Computed values

We ran PBE on rocksalt MgO (at 1.5 GPa) and found that its volume is 9.5 Å³ per atom. Measurements on MgO (Fm-3m) at ambient pressure find a volume of 9.34 Å³/atom (296 K, diffraction).
We ran PBEsol on CuAgCd (space group Imma, no. 74) (+2% equibiaxial strain in (010)) and found that its longest distance from Cd to its first shell of neighbours is 3.211 Å and its strain normal to the (010) plane is -2.519 %.
We ran GFN1-xTB (tight binding) on PbSi5C6 (space group P31m, no. 157) and found that its calculated band gap is 2.79 eV.
When Sn2FeNaO6 (space group C2/c, no. 15) ((001) biaxial strain, ε∥ = +1.6%, ε⊥ = 0) is calculated with LAK (remark: not the ground state), the net magnetic moment is 0.50 μB per atom.
When Ti3SrBa2O9 (space group Pmm2, no. 25) (under uniaxial strain of -3.6% in the [001] direction, other dimensions fixed) is calculated with SevenNet-l3i5+D3(BJ) (machine-learned potential) (remark: doubtful), the energy relative to the unstrained cell is 8.720 meV/atom and the uniaxial stress, positive in tension is -7.235 GPa.
We ran PBEsol on SrCaHfTaO6 (space group I-4) and found that its formation energy is -3.19 eV per atom.
When Mn9Mg3O16 (space group C2, no. 5) is calculated with PBE+U, the formation energy is -2.27 eV per atom.
We ran rSCAN on GaIn2AlAs4 (space group P-42m, no. 111) (+0.8% axial strain in the [001] direction) and found that its hole mass (harmonic mean over directions) is 0.113 m_e.